Bi4Sb4Se6Te5S in Pm by PBE+D3(BJ) => formation energy -0.29 eV/atom
TiSiN2S in Cm by PBE => formation energy -1.04 eV/atom
Mo3SSe5 in Cm, isolated sheet, 1-layer-thick film by PBE+D3(BJ) => formation energy -0.63 eV/atom
Ga4AlP5 in Imm2 by SevenNet-0 (machine-learned potential) => formation energy -0.47 eV/atom
Mo4TaY in F-43m by MACE-MPA-0 (machine-learned potential) => formation energy 0.08 eV/atom
NbZr2N3 in P-3m1 by PBEsol (remark: doubtful: it includes the strain energy of another functional's geometry) => formation energy -1.92 eV/atom
Sc2YSb3 in Immm by MACE-MPA-0 (machine-learned potential) => formation energy -1.00 eV/atom
TaNi3 in Pmmn by PBE => formation energy -0.36 eV/atom
Pb2SSe in Pmn2_1 by PET-OMAD-S (machine-learned potential) (remark: doubtful) => formation energy -0.53 eV/atom
MoPI in P6_3mc by PBE+D3(BJ) => formation energy -0.15 eV/atom
Sb2S3 in Pnma, sheet, 1 layer by PBE+D3(BJ) => formation energy -0.24 eV/atom
wurtzite cadmium oxide in P6_3mc by MACE-MPA-0+D3(BJ) (machine-learned potential) => formation energy -1.15 eV/atom [experiment: CdO (rock salt, Fm-3m): formation enthalpy = -257 kJ/mol (298.15 K, dissolution calorimetry in 37% HCl)]